First-principles data

Experiment gives SnZnLi2S4 (Pc) a band gap of 2.87 eV (powder, diffuse reflectance). SCAN gives tetragonal SnZnLi$_{2}$S$_{4}$ (space group I$\bar{4}$) a theoretical direct gap E$_{g}$,dir of 2.518 eV.

LDA gives trigonal Al$_{5}$GaP$_{3}$As$_{3}$ (space group P3m1) a formation energy of -0.53 eV atom⁻¹.

As measured, PbAu2P2 (Cmcm) has a = 3.236, b = 11.371, c = 11.218 Å (X-ray diffraction, on the paper's own axes). PBE predicts that orthorhombic PbAu$_{2}$P$_{2}$ (space group Cmcm) has a density of 10.18 g/cm³, an average nearest-neighbor distance of 2.422 Å, a cell parameter a of 3.315 Å, a cell parameter along the b axis of 11.53 Å, a c of 11.32 Å and an avg. NN distance at the P site (4 neighbors) of 2.297 Å.

PET-OMat-S (machine-learned potential) gives tetragonal SnF$_{2}$ (stannous fluoride) (space group P4$_{1}$2$_{1}$2) (uniaxial strain ε = -0.8% along [100]) (remark: without LO-TO splitting) a maximum zone-center phonon frequency (no LO-TO splitting) of 408 cm^-1.

In the lab, Zr0.5Ti0.5O2 (alloy, Pbcn) shows a band gap of 3.65 eV (diffuse reflectance at room temperature). GW (G0W0 from PBE) gives orthorhombic ordered Zr$_{0.5}$Ti$_{0.5}$O$_{2}$ (space group Cmmm) a theoretical direct gap E$_{g}$,dir of 3.750 eV.

MACE-MPA-0 (machine-learned potential) gives Mg2InGaAl2O8 (space group Pm) a formation energy of -2.58 eV atom⁻¹.

PET-OMat-S (machine-learned potential) predicts that cubic lithium bismuthide has a shear modulus (VRH average) of 19.58 GPa, an E$_{VRH}$ of 47.41 GPa, an elastic constant C$_{11}$ of 36.47 GPa, an elastic constant C$_{12}$ of 22.71 GPa, an elastic constant C$_{44}$ of 38.12 GPa and a Poisson's ratio ν$_{H}$ in the Hill approximation of 0.210.

PBE gives tetragonal NbZrCN (space group P4mm) (-1.5% equibiaxial strain in (001)) (remark: doubtful) a strain-induced change in total energy of 11.60 meV atom⁻¹.